Calculated properties

Formula	Symmetry	System	Method	Remark	Result	expt.
Hg4S3Se	P3m1, no. 156	-	DFT (PBEsol)	doubtful	shear modulus (Hill average) 14.70 GPa; Young's modulus (Hill average) 40.65 GPa; elastic constant C11 77.91 GPa; elastic constant C12 52.00 GPa; elastic constant C13 41.70 GPa; elastic constant C33 90.26 GPa	-
In3GaP4	P-43m, no. 215	-	DFT (PBE)	-	shear modulus (Hill average) 34.84 GPa; Young's modulus (Hill average) 88.27 GPa; elastic constant C11 94.21 GPa; elastic constant C12 47.45 GPa; elastic constant C44 45.53 GPa	-
marcasite-type RuSb2	Pnnm, no. 58	-	DFT (PBEsol)	-	shear modulus (Hill average) 83.32 GPa; Young's modulus (Hill average) 206.4 GPa; Poisson's ratio (Hill average) 0.239; longitudinal speed of sound in a polycrystal 5.171 km/s; transverse speed of sound in a polycrystal 3.029 km/s; elastic Debye temperature 362.4 K	Debye temperature 359 K (single crystal, calorimetric, specific heat)
NbW3	Ama2	-	PET-MAD-S 1.6 (machine-learned potential)	-	shear modulus (Hill average) 105.0 GPa; Young's modulus (Hill average) 271.4 GPa; Poisson's ratio (Hill average) 0.292; longitudinal speed of sound in a polycrystal 4.724 km/s; transverse speed of sound in a polycrystal 2.558 km/s; elastic Debye temperature 332.7 K	-
Sn5Ge4Si	Cm, no. 8	-	GFN1-xTB (tight binding)	-	shear modulus (Hill average) 23.12 GPa; Young's modulus (Hill average) 62.01 GPa; Poisson's ratio (Hill average) 0.341; Vickers hardness (empirical estimate) 3.491 GPa; longitudinal speed of sound in a polycrystal 4.207 km/s; transverse speed of sound in a polycrystal 2.067 km/s	-
Ca3SiS	Pm-3m, no. 221	-	DFT (PBE)	-	shear modulus (Hill average) 27.94 GPa; Young's modulus (Hill average) 68.23 GPa; elastic constant C11 109.3 GPa; elastic constant C12 6.46 GPa; elastic constant C44 18.11 GPa	-
rutile TiO2	P4_2/mnm, no. 136	-	rigid-ion Morse (force field)	-	shear modulus (Hill average) 131.7 GPa; Young's modulus (Hill average) 331.0 GPa; elastic constant C11 348.0 GPa; elastic constant C12 160.3 GPa; elastic constant C13 144.8 GPa; elastic constant C33 456.7 GPa	shear modulus 112.44 GPa (rutile, single crystal, 298 K, Hill average from single-crystal constants, ultrasonic pulse), Young's modulus 283 GPa (rutile, ceramic), C11 270 GPa (rutile, single crystal), C12 176 GPa (rutile, single crystal, 293 K), C13 149.57 GPa (rutile, single crystal, 298 K), C33 484 GPa (rutile, single crystal, 298 K, adiabatic)
BaFe2PBi	I4mm	-	MACE-MPA-0 (machine-learned potential)	-	shear modulus (Hill average) 31.99 GPa; Young's modulus (Hill average) 82.10 GPa; elastic constant C11 102.8 GPa; elastic constant C12 30.29 GPa; elastic constant C13 53.61 GPa; elastic constant C33 88.06 GPa	-
1T-HfSe2	P-3m1	-	PBE+D3(BJ)	-	shear modulus (Hill average) 27.16 GPa; Young's modulus (Hill average) 65.40 GPa; elastic constant C11 120.6 GPa; elastic constant C12 23.60 GPa; elastic constant C13 8.96 GPa	-
PdCoGeSi	Pm	-	PET-OMat-S (machine-learned potential)	-	shear modulus (Hill average) 64.61 GPa; Young's modulus (Hill average) 169.9 GPa	-
Pb2Si3	Cm, no. 8	-	PET-MAD-S 1.6 (machine-learned potential)	-	shear modulus (Hill average) 29.06 GPa; Young's modulus (Hill average) 74.25 GPa	-
ScN	P6_3mc, no. 186	same cell size and shape as InN	DFT (PBEsol)	-	shear modulus (Hill average) 52.18 GPa; Young's modulus (Hill average) 133.6 GPa; elastic constant C11 185.3 GPa; elastic constant C12 79.77 GPa; elastic constant C13 68.29 GPa	-
Ge3Sn	P-4m2, no. 115	-	PET-MAD-S 1.6 (machine-learned potential)	-	shear modulus (Hill average) 28.72 GPa; Young's modulus (Hill average) 73.24 GPa; elastic constant C11 96.56 GPa; elastic constant C12 26.74 GPa; elastic constant C13 39.47 GPa; elastic constant C33 83.60 GPa	-
InGaSeTe	P-6m2	-	MACE-MPA-0+D3(BJ) (machine-learned potential)	-	shear modulus (Hill average) 14.46 GPa; Young's modulus (Hill average) 37.02 GPa; elastic constant C11 54.97 GPa; elastic constant C12 20.71 GPa; elastic constant C13 13.66 GPa; elastic constant C33 48.08 GPa	-
Ge3Sn3N8	C2, no. 5	-	PET-OMat-S (machine-learned potential)	-	shear modulus (Hill average) 66.46 GPa; Young's modulus (Hill average) 169.3 GPa; Poisson's ratio (Hill average) 0.274; Vickers hardness (empirical estimate) 10.04 GPa; longitudinal speed of sound in a polycrystal 5.946 km/s; transverse speed of sound in a polycrystal 3.319 km/s	-
Ag2InGaTe4	Aem2	-	PET-OMat-S (machine-learned potential)	-	shear modulus (Hill average) 12.68 GPa; Young's modulus (Hill average) 34.06 GPa; highest zone-centre vibration of the computed cell 203.2 cm⁻¹; energy relative to the I-4 order 29.76 meV/atom; Poisson's ratio (Hill average) 0.343; longitudinal speed of sound in a polycrystal 3.071 km/s	-